{"formula": "Rb3TaSeTe3", "sg": "R3m, #160", "xc": "hybrid DFT (HSE06)", "theoretical band gap [eV]": 2.2}
{"formula": "Rh6Zn3Al2Ga", "sg": "Cmmm, #65", "xc": "PET-OMat-S (machine-learned potential)", "remark": "without LO-TO splitting", "highest optical phonon frequency at Γ [cm⁻¹]": 316}
{"formula": "Co3Ni2Cu2", "sg": "R3m", "case": "at 9 GPa", "xc": "DFT (r2SCAN)", "cell volume per atom [Å³/atom]": 10}
{"formula": "SiCl3", "sg": "R-3", "xc": "HSE06+D3", "lattice parameter along the a axis [Å]": 6.417, "unit cell dimension c [Å]": 21.26, "density [g cm⁻³]": 1.767, "mean nearest-neighbour (NN) spacing [Å]": 2.028, "shortest Cl–X distance (X in the first shell) [Å]": 2.028, "maximum distance from Cl to its first-shell neighbors [Å]": 2.028}
{"formula": "PtCoCu6", "sg": "P4/mmm", "case": "+2.4% biaxial strain in the (001) plane, other dimensions held", "xc": "DFT-PBEsol", "net spin moment [μB/atom]": 0.2}
{"formula": "chalcopyrite silver aluminium sulfide", "measured": "band gap = 3.13 eV (single crystal, room-temperature gap)", "xc": "hybrid DFT (HSE06)", "theoretical minimum direct energy gap [eV]": 3.184}
{"formula": "ordered GeSe0.75Te0.25", "sg": "Pm, #6", "xc": "GW (G0W0@r2SCAN)", "theoretical band gap [eV]": 1.0}
{"formula": "CdHgSSe", "sg": "P3m1, #156", "case": "-2.4% (0001) biaxial strain", "xc": "MACE-MPA-0 (machine-learned potential)", "strain energy per atom [meV per atom]": 7.731, "half-trace of the in-plane stress tensor (compression negative) [GPa]": -1.835}